Zr3Te, (110) film, about 10 Å thick, with Se for the outermost Te by HISS -> electronic density of states near the Fermi level (within about 0.2 eV) 0.667 states/eV per atom
LaAg3Sb2 (space group P-3m1), neutral La interstitial, 36-atom cell by DFT (r2SCAN) -> theoretical E_LUMO − E_HOMO 0.000 eV
Ba2CaTeO6 (space group Fm-3m), (110) surface, 8.9 Å film by DFT (r2SCAN) -> valence band maximum below the vacuum level 5.55 eV
K₃Ag₃As₂ (space group R3̄m, #166) by SevenNet-0+D3(BJ) (machine-learned potential) -> ΔHf -0.35 eV per atom
YS2 (space group P21/c) by optB86b-vdW (remark: doubtful: it includes the strain energy of another functional's geometry) -> ΔHf -1.99 eV per atom
RbCuCl3 (space group C2/c), neutral Li interstitial, 40-atom cell, from the pure elements by DFT (PBEsol) (remark: doubtful: the cell, or its vacuum, may be too small for this result) -> ΔEf -2.84 eV
(1 0 1) Mn₂FeB₂ surface (space group P4/mbm, #127), 7.7 Å thin film by hybrid DFT (HSE06) -> electronic density of states near the Fermi level (within about 0.2 eV) 0.307 states/eV per atom, spin polarization P close to the Fermi level 11.30 %, highest spin magnetic moment among all atomic sites 3.635 Bohr magnetons
(1 1 0) Y₅Au₄Al surface (space group P4/mmm, #123), 10.1 Å thin film by hybrid DFT (HSE06) (remark: doubtful: it includes the strain energy of another functional's geometry) -> surface energy 1.09 J m-2
Cd₂Zn₃Se₅ (space group I4̄m2, #119), zinc-site copper (Cu(Zn)) (site 1 of 2), site fraction 1/9 by DFT (r2SCAN) -> substitution energy E_sub 1.84 eV
(0 1 0) Pd₆AuSb₂ surface (space group C2/m, #12), 8.3 Å thin film by rev-vdW-DF2 -> workfunction 4.92 eV
Hf₂FeIr (space group Fm3̄m, #225), iron-site cobalt (Co(Fe)), site fraction 1/8 by PBEsol+DMFT -> maximum long-time d-shell magnetic moment in the paramagnetic phase 1.061 Bohr magnetons, largest equal-time local magnetic moment of any d shell 1.913 Bohr magnetons
TiNb₂Ru₄Al (space group R3̄m, #166), aluminum-site mercury (Hg(Al)), site fraction 1/4 by DFT (r2SCAN) -> unit cell dimension a 4.390 Å, lattice parameter c 21.58 Å, doped-site bond distance d_avg, averaged over the 8 nearest neighbours 2.774 Å, relative change in volume per atom 1.292 %
BaCaBiBr (space group R3̄m, #166), neutral calcium antisite on the bismuth site (Ca(Bi)), 32-site supercell, all Δμ = 0 relative to the elemental phases by DFT (PBEsol) -> ΔEf 4.97 eV
LaRhAl₅ (space group P4/mmm, #123) by PBEsol+DMFT -> maximum long-time d-shell magnetic moment in the paramagnetic phase 0.000 Bohr magnetons, largest equal-time local magnetic moment of any d shell 1.107 Bohr magnetons
rubidium calcium chloride (RbCaCl₃) (space group R3c, #161), (112̄0) surface plane, 3.8 Å thin film by DFT (r2SCAN) -> valence band maximum below the vacuum level 7.04 eV
LaCuO3 (space group R-3c) by DFT (r2SCAN) -> unit cell dimension a 5.496 Å, lattice parameter c 13.16 Å, ρ_calc 7.247 g/cm^3, nearest-neighbor distance averaged over all atoms 2.053 Å, mean interatomic distance between lanthanum and its 9 nearest neighbouring atoms 2.637 Å; vs experiment: a = 5.499, c = 13.217 Å (diffraction)